DFT-r2SCAN run on Li3Sn (space group Fm-3m), (111) surface finished: E_vac − EF = 3.09 eV
DFT-r2SCAN run on MgP₂ (space group Pna2₁) finished: formation energy from the elements = -0.48 eV/atom
DFT-r2SCAN run on PrRhGe₂(1 1 1) (space group Cmcm) finished: E_vac − EF = 3.72 eV
DFT-r2SCAN run on TiNiZn₂(1 1 0) (space group F4̄3m), no spin finished: surface energy = 1.79 J/m2
DFT-r2SCAN run on ScTi₄N₄ (space group C2/m) finished: compression modulus = 225 GPa
DFT-r2SCAN run on NaMgSbO₄ (space group Pbcn) finished: shear modulus = 68 GPa, Young's modulus (Y) = 171 GPa
DFT-r2SCAN run on Nb2Fe2GeSi (space group Pmc21) finished: total magnetic moment per atom = 0.00 μB/atom
an estimate of Ce³⁺'s light (r²SCAN+U ΔSCF and a learned potential's force constants) run on Sr₃Al₂N₄ (space group Pnna) finished: Ce(III) luminescence Stokes shift (est.) = 0.22 eV, estimated spectral width of each of the two luminescence bands of trivalent cerium at 300 K = 190 meV
DFT-r2SCAN run on Ge₂O₃(TeO₃) (space group P31m) finished: formation energy from the elements = -1.46 eV/atom
r²SCAN+D4 run on TaMoTe4 (space group Pmn21) finished: elongation ratio of the Wulff shape = 1.01, equilibrium morphology flatness = 2.97, area fraction of the dominant facet family in the Wulff shape = 55 %, average surface energy of the equilibrium crystal shape = 0.37 J/m2, formation energy of a 5-nanometer particle = -0.270 eV/atom, sphericity of the Wulff shape = 0.75
DFT-r2SCAN run on CuAlGeSiP₄ (space group I4̄) finished: volume per atom = 18.9 Å3/atom
r²SCAN+rVV10 run on Cs₂ScCuP₂ (space group P4̄m2) finished: total magnetic moment per atom = 0.00 μB/atom
DFT-r2SCAN run on LiZn2AlS4 (space group Pc) finished: conduction-band density of states effective mass = 0.28 m₀, density of states effective mass of holes mdh = 1.55 m₀, minimum interband spacing to the next-higher band over near-edge electron states = 0.55 eV, minimum directional electron effective mass = 0.23 m₀, m*e along the heaviest axis = 0.34 m₀, magnitude of the exchange splitting of the conduction band edge = 0.00 eV
DFT-HSE06 run on Al2SnS4 (space group Pnna) finished: theoretical smallest valence-to-conduction band separation at the same k-point = 2.41 eV
r²SCAN+U+rVV10 run on W₂Mo₃O₁₅ (space group P2₁), no spin finished: ρ_calc = 5.61 g cm⁻³
DFT-r2SCAN run on Zr4Fe7Si (space group Pnnm) finished: formation energy from the elements = -0.32 eV/atom
DFT-r2SCAN run on InAsO₃ (space group Pnma) finished: volume per atom = 12.5 Å3/atom
DFT-PBEsol run on Mo₃C (space group P4/nmm) finished: shear modulus = 156 GPa, Young's modulus (Y) = 400 GPa
DFT-HSE06 run on Lu₂Hf₂O₇ (space group Cm) finished: volume per atom = 12.4 Å3/atom
DFT-r2SCAN run on Ni2Sn5 (space group P4/nmm) finished: theoretical band gap = 0.00 eV
r²SCAN+rVV10 run on AgCu₂TaTe₄ (space group P4̄2m) finished: ρ_calc = 6.96 g cm⁻³, signed distance to the hull of all other phases (positive above) = -6 meV per atom, cohesion energy = 4.00 eV/atom
r²SCAN+U run on ZnMn₃Al₈O₁₆ (space group P4̄m2) finished: volume per atom = 9.8 Å3/atom
r²SCAN+rVV10 run on Ba₂SiS₄ (space group P2₁/m) finished: compression modulus = 35 GPa
r²SCAN+rVV10 run on LiPtBi (space group P63/mmc), (0001) surface, another cut finished: surface energy = 0.66 J/m2